First-principles data

With GGA-PBEsol, we obtain for Sn3Ge5 (P-43m) a formation energy per atom of 0.04 eV per atom.

With DFT-LDA, we obtain for CaCd2P2 (P-3m1) (+1.2% (0001) biaxial strain) a mean atomic volume of 21.2 Å^3/atom. In experiments on unstrained CaCd2P2 (P-3m1), the volume is 22.28 Å³/atom (diffraction).

Calculations on MgZnSe2 (R-3m) (sheared by +2.25% between the [11-20] and [0001] axes) with HSE06@PBE yield a calculated bandgap of 1.13 eV.

With r²SCAN, we obtain for TiTaNb2 (P4mm) a mean atomic volume of 17.7 Å^3/atom.